When Pu2O3 (P-3m1) (+1.2% uniaxial strain along [11-20]) is calculated with HSE06, the maximum atom-resolved spin moment is 4.278 μ_B. Experiment gives unstrained Pu2O3 (P-3m1) an ordered moment of 0.6 μB (powder, for Pu, neutron diffraction below the Neel temperature of 19 K).
We ran r²SCANh on CuGeF6 (P-31c) and found that its maximum atom-resolved spin moment is 0.859 μ_B.
We ran AK13 on Ba₆Ni₅O₁₅ (R32) and found that its maximum atom-resolved spin moment is 1.608 μ_B.
We ran WC on TlAgMnSnBr6 (R3) and found that its maximum atom-resolved spin moment is 4.378 μ_B.
We ran AM05 on CaMn₂O₅ (Pmmn) (+3% uniaxial strain along [001], other dimensions held) and found that its maximum atom-resolved spin moment is 2.431 μ_B.
When Cu2Nb2O7 (C2/m) is calculated with PBEsol, the maximum atom-resolved spin moment is 0.610 μ_B.
We ran HSE06 on Ba₂LaIrO₆ (C2/m) and found that its maximum atom-resolved spin moment is 1.293 μ_B.
When Ba₂MnIn₂O₆ (R3̄m) is calculated with r²SCAN+rVV10, the maximum atom-resolved spin moment is 2.960 μ_B.